Simulation summary

MACE-MPA-0 (machine-learned potential) predicts that MgCu$_2$SiO$_4$ (P-3m1) has a lowest optical phonon at the zone centre (negative if imaginary) of 77.86 cm⁻¹. PET-OMAD-S (machine-learned potential) predicts that alpha-cadmium sulfate ((001)-plane biaxial strain: +3%, cell clamped out of plane) has a lowest optical phonon at the zone centre (negative if imaginary) of 63.79 cm⁻¹. MACE-MPA-0 (machine-learned potential) predicts that CoPt3Ni2Si3 (P3m1) has a lowest optical phonon at the zone centre (negative if imaginary) of 33.36 cm⁻¹. PW91 predicts that a 2D slab of germanium selenide (in-plane ε$_{xx}$ = ε$_{yy}$ = -2%) has a lowest optical phonon at the zone centre (negative if imaginary) of 72.57 cm⁻¹. PBEsol gives ordered Cd$_{0.5}$Zn$_{0.5}$Se (P6$_3$mc) (same cell size and shape as HgZnSe$_2$) a lowest optical phonon at the zone centre (negative if imaginary) of 30.83 cm⁻¹. PET-OMat-S+D3(BJ) (machine-learned potential) predicts that HfZrSe4 (P-3m1) has a lowest optical phonon at the zone centre (negative if imaginary) of 29.59 cm⁻¹. r2SCAN predicts that GeSi5N8 (I-4) (+1.5% biaxial strain in the (100) plane) has a lowest optical phonon at the zone centre (negative if imaginary) of 233.1 cm⁻¹, a mean electronic relative permittivity of 4.557 and a long-wavelength refractive index (mean over directions) of 2.135. MACE-MPA-0 (machine-learned potential) predicts that GeV7C7Sn (P3m1) has a lowest optical phonon at the zone centre (negative if imaginary) of 21.45 cm⁻¹. EAM (force field) gives hcp nickel (P6$_3$/mmc) (+1.5% isotropic strain within the (0001) plane) a lowest optical phonon at the zone centre (negative if imaginary) of 149.4 cm⁻¹. SevenNet-l3i5 (machine-learned potential) predicts that Sc$_3$AlO$_6$ (R3) has a lowest optical phonon at the zone centre (negative if imaginary) of 199.0 cm⁻¹. Experimentally, unstrained AlP (zinc-blende, F-43m) has an electronic permittivity of 7.5. PBE predicts that wurtzite aluminum phosphide (+3% [1-100] uniaxial strain) has a lowest optical phonon at the zone centre (negative if imaginary) of 104.5 cm⁻¹ and a mean electronic relative permittivity of 8.225. PBE predicts that cubic tungsten trioxide (-2.4% [111] uniaxial strain) (remark: doubtful) has a lowest optical phonon at the zone centre (negative if imaginary) of -311.8 cm⁻¹. Experimentally, Si3N4 (P63/m) at ambient pressure has an electronic permittivity of 4. PBE predicts that willemite-II Si3N4 (I-43d) (at 5 GPa) has a lowest optical phonon at the zone centre (negative if imaginary) of 276.0 cm⁻¹ and a mean electronic relative permittivity of 4.656. SevenNet-0 (machine-learned potential) gives CdZn$_{11}$ (Pmm2) a lowest optical phonon at the zone centre (negative if imaginary) of 23.17 cm⁻¹. PET-MAD-S 1.6 (machine-learned potential) predicts that TaVS5 (I4mm) has a lowest optical phonon at the zone centre (negative if imaginary) of -89.73 cm⁻¹. PBE gives vanadium(II) fluoride (P4$_2$/mnm) ((001)-plane biaxial strain: +1%, cell clamped out of plane) a lowest optical phonon at the zone centre (negative if imaginary) of 81.36 cm⁻¹. MACE-MPA-0 (machine-learned potential) gives Sn$_2$ScTaO$_6$ (P4/mmm) a lowest optical phonon at the zone centre (negative if imaginary) of -194.9 cm⁻¹. PET-OMat-S (machine-learned potential) gives PbZn$_2$PAs (P4mm) a lowest optical phonon at the zone centre (negative if imaginary) of 37.96 cm⁻¹. LDA gives rock-salt PbSe (Fm-3m) (-0.8% uniaxial strain along [110]) a lowest optical phonon at the zone centre (negative if imaginary) of 30.95 cm⁻¹. PBEsol gives TiNb$_2$TaC$_4$ (P2/m) (+3.6% strain along [010], no Poisson relaxation) a lowest optical phonon at the zone centre (negative if imaginary) of 116.1 cm⁻¹. PBE+D4 predicts that ordered Mg$_{0.5}$Zn$_{0.5}$Se (R3m) (remark: doubtful) has a lowest optical phonon at the zone centre (negative if imaginary) of 40.66 cm⁻¹. PBE+D3(BJ) gives PbSnP$_2$ (R3m) ((0001)-plane biaxial strain: +4.5%, cell clamped out of plane) a lowest optical phonon at the zone centre (negative if imaginary) of 37.78 cm⁻¹. AM05 predicts that ordered Ga$_{0.5}$Al$_{0.5}$As (P3m1) (-2% isotropic strain within the (0001) plane) has a lowest optical phonon at the zone centre (negative if imaginary) of 60.76 cm⁻¹. PBEsol predicts that ordered Ga$_{0.25}$Al$_{0.75}$N (P3m1) has a lowest optical phonon at the zone centre (negative if imaginary) of 129.7 cm⁻¹, a mean electronic relative permittivity of 4.838, a long-wavelength refractive index (mean over directions) of 2.200 and a birefringence (extraordinary less ordinary index) of 0.045.